crystal, symmetry, system, theory, V/N [Å³ per atom], measured
S, Pm-3m, -, r²SCAN+rVV10, 16.8, "S (Fddd): volume = 25.76 Å³/atom (298 K, diffraction)"
ordered AlSe0.625S0.375, Cm, -, PBE+D3(BJ), 23.5, -
Au4LaO8Rb, I-4, -, DFT-PBEsol, 14.3, -
rhenium ditelluride (ReTe2), Pa-3, -, DFT-PBE, 23.9, -
silver (Ag), -, at 3 GPa, SCC-DFTB (tight binding), 18.7, "Ag (Fm-3m) at ambient pressure: volume = 17.05 Å³/atom (293 K, diffraction)"
NaBiZr2O6, R3, -, MACE-MPA-0+D3(BJ) (machine-learned potential), 13.9, -
NbMoV2O8, Pmmm, -1.6% biaxial strain in the (001) plane, DFT-PBE, 10.7, -
In2SeS, Pmn21, at 2 GPa, PET-OMat-S (machine-learned potential), 24.7, -